Computed values

Compound  Space group  Case  Method  Result  experiment
aluminum oxide (Al₂O₃)  #160  -  rigid-ion Morse (force field)  volume per atom 8.8 Å³ per atom  Al2O3 (R-3c): volume = 8.47 Å³/atom (diffraction)
calcium zirconium oxide (CaZrO₃)  #8  -  GGA-PBEsol  electron band mass 1.17 m_e  -
Sc2Se3  R-3m  -  LDA  E_f -1.73 eV per atom  -
barium calcium hafnium oxide (BaCaHf₂O₆)  #123  -  HSE06@PBE  computed minimum direct band gap 5.472 eV  -
Tl₂Ga₂SeTe₃  #65  -  PET-OMat-S (machine-learned potential)  volume per atom 31.4 Å³ per atom  -
scandium barium nickel oxide (ScBa₂Ni₃O₇)  #47  at 8 GPa  GGA-PBE  DOS near E_F (about ±0.4 eV) 0.504 states/eV per atom; spin polarization near the Fermi level -25.22 %; largest on-site spin moment 0.503 μB  -
Pb2GeS3  P-3m1  -  SevenNet-l3i5 (machine-learned potential)  K_0 58 GPa  -
GaB₃N₂As₂  #38  in the unit cell of GaB₃N₂P₂  LDA  DOS near E_F (about ±0.2 eV) 0.072 states/eV per atom  -
Pt2Si  I4/mmm  -0.5% biaxial strain in the (001) plane  GGA-PBE  DOS near E_F (about ±0.2 eV) 0.254 states/eV per atom; average band velocity magnitude at E_F 10.47 10⁵ m/s; energy relative to the unstrained structure 0.703 meV per atom; avg. in-plane stress (+ = tension) -1.542 GPa  -
BiNbTe2  P-3m1  -  revPBE  DOS near E_F (about ±0.2 eV) 0.939 states/eV per atom; average band velocity magnitude at E_F 3.319 10⁵ m/s  -
CsPbCl₂Br perovskite  #123  ε = -3% along [100], all other strain components zero  SCAN  computed minimum direct band gap 1.644 eV  unstrained CsPbCl2Br (alloy, Pnma): band gap = 2.88 eV
W2Re  Fmmm  -  rVV10  DOS near E_F (about ±0.2 eV) 0.729 states/eV per atom; average band velocity magnitude at E_F 6.749 10⁵ m/s  -
ordered Mg₀.₅Zn₀.₅Te  #115  -  revPBE+D3(BJ)  volume per atom 30.0 Å³ per atom  -
Al3InAs4  P-43m  +1% uniaxial strain along [110]  HSE06@PBE  computed E_gap 1.82 eV  -
indium osmium oxide (In₂Os₂O₇)  #227  in the unit cell of Bi₂Os₂O₇  GGA-PBEsol  DOS near E_F (about ±0.4 eV) 0.677 states/eV per atom; spin polarization near the Fermi level -8.87 %; largest on-site spin moment 0.541 μB  -
barium hafnium titanium oxide (Ba₃HfTi₂O₉)  #99  -  MACE-MPA-0 (machine-learned potential)  volume per atom 13.8 Å³ per atom  -